HSEsol run on orthorhombic Rb2Au3Tl [#51] finished: cell volume per atom = 28.9 A^3/atom [expt.: volume 28.76 Å³/atom (293 K, diffraction)]
DFT (r2SCAN) run on tetragonal LiMg3Mn2Te6 [#115] finished: cell volume per atom = 32.5 A^3/atom